Within r2SCAN, YSc2In2N5 (Cm) ((001) in-plane biaxial strain of +1.5%) is found to have a computed band gap of 1.60 eV. Experimentally, ZrSSe (alloy, P-3m1) has a band gap of 1.32 eV (optical absorption). ZrSSe (P63mc) was studied in HSE06+D3(BJ), where its computed band gap equals 1.20 eV. NaN3 (sodium azide) (R-3m) was studied in HSE06, where its computed band gap equals 5.33 eV. Within BEEF-vdW, RbCdYF6 (P312) is found to have a computed band gap of 5.07 eV. When unstrained GeO2 (rutile, P42/mnm) is measured, the band gap is 4.68 eV (10 K, optical absorption). Within PBEsol, rutile germanium dioxide (P42/mnm) (shear strain of +1.8% between the [001] and [100] directions) is found to have a computed band gap of 1.56 eV. Within HSE06, Ca2STe (R-3m) is found to have a computed band gap of 2.19 eV. BaSrSeTe (R3m) was studied in HISS, where its computed band gap equals 2.71 eV. Cs2Na2ZrS3Se (P1) was studied in DD-r²SCANH, where its computed band gap equals 5.24 eV. Within GW (G₀W₀@PBE), CaPb2WO6 (C2/m) is found to have a computed band gap of 2.66 eV. Experiment gives Bi2O3 (P-421c) a band gap of 2.58 eV (β, indirect). tetragonal beta-bismuth oxide was studied in HSE06, where its computed band gap equals 2.69 eV. Ti4Mn (I4/m) was studied in TASK, where its computed band gap equals 0.00 eV. wurtzite H4NF (at 3 GPa) was studied in TPSSh, where its computed band gap equals 7.71 eV. Within HSE06, InAl2As3 (Pmn21) is found to have a computed band gap of 1.67 eV. Within HSE06, MnNiF6 (R-3) is found to have a computed band gap of 3.77 eV. Within HSE06, ZnMnP (P4/nmm) (remark: doubtful: it relaxed to a cell whose proportions differ from the given one's by over 8%) is found to have a computed band gap of 0.00 eV. Within GW (G₀W₀@r²SCAN), ZnHfN2 (P3m1) (+4.5% uniaxial deformation along [0001], cell otherwise fixed) is found to have a computed band gap of 3.05 eV. Within r2SCAN, SrGe2Te3 (P-3m1) is found to have a computed band gap of 1.26 eV. Within HISS, K2GeSnBi2 (P3m1) is found to have a computed band gap of 0.20 eV. PbCdSnS3 (P3m1) (-0.75% biaxial strain in the (0001) plane) was studied in HISS, where its computed band gap equals 0.96 eV. NbWCN (Pmn21) was studied in HSE06, where its computed band gap equals 0.00 eV. La2PtNiB2N2 (P-4m2) was studied in HISS+SOC, where its computed band gap equals 0.00 eV. Experimentally, SrAuSi3 (I4mm) has a band gap of 0 eV (a metal, no gap). SrAuSi3 (Fmm2) was studied in HSE12+SOC, where its computed band gap equals 0.00 eV. Within HSE06+D3(BJ), HfZrSn2S8 (C2/m) is found to have a computed band gap of 0.64 eV. Within LAK, TiPtPd2 (Cmcm) is found to have a computed band gap of 0.00 eV. Within optB88-vdW, Mn2RhB2 (Cmmm) is found to have a computed band gap of 0.00 eV. CaNiS2 (Cmcm) was studied in HSEsol (remark: doubtful), where its computed band gap equals 0.61 eV. Experiment gives YTaN2O (alloy, Pnma) a band gap of 2.1 eV (diffuse reflectance). Within optB86b-vdW, YTaN2O (Ima2) is found to have a computed band gap of 1.13 eV. When unstrained SiC (2H, P63mc) is measured, the band gap is 3.3 eV (indirect). 2H-SiC (P63mc) (+1.5% shear strain between [1-100] and [11-20]) was studied in DD-r²SCANH, where its computed band gap equals 3.47 eV. cubic spinel zinc gallate (at 3 GPa) was studied in GLLB-SC, where its computed band gap equals 4.82 eV. Sr2Al3Ge (R-3m) (lattice fixed to that of Sr2Al3Sn) was studied in PBEsol, where its computed band gap equals 0.00 eV. Mg4ZnS2Te2Se (Cm) was studied in DD-r²SCANH, where its computed band gap equals 3.58 eV. CaMoSe4 (I41/a) (lattice fixed to that of SrMoSe4) was studied in r2SCAN, where its computed band gap equals 0.42 eV.